crystal, space group, case, method, remark, result, experimental value
copper, Fm-3m, at 4.5 GPa, GGA-PBEsol, -, density of states within about 0.2 eV of the Fermi energy 0.292 states/eV per atom; mean Fermi velocity ⟨vF⟩ 11.04 10⁵ m/s; shear modulus (VRH average) 64.45 GPa; Hill Young's modulus EH 173.4 GPa; c11 230.4 GPa; c12 165.5 GPa, "Cu (Fm-3m) at ambient pressure: shear modulus = 48 GPa (bulk), Young's modulus = 130 GPa (soft), C11 = 168.4 GPa (single crystal, 300 K); Cu (fcc, Fm-3m) at ambient pressure: C12 = 122.5 GPa (single crystal, listed beside 0 K calculations)"
antiperovskite MgCNi3, -, -, DFT-LDA, -, density of states within about 0.2 eV of the Fermi energy 0.844 states/eV per atom, -
CsCl-type PdCu, -, -, GGA-PBE, doubtful, density of states within about 0.2 eV of the Fermi energy 0.674 states/eV per atom, -
Ge2SiC, P-4m2, +1.5% biaxial strain in the (001) plane, GGA-PBE, -, density of states within about 0.2 eV of the Fermi energy 0.062 states/eV per atom; ΔE vs. the undeformed cell 4.373 meV/atom; mean in-plane stress σ∥ (positive = tensile) 2.771 GPa, -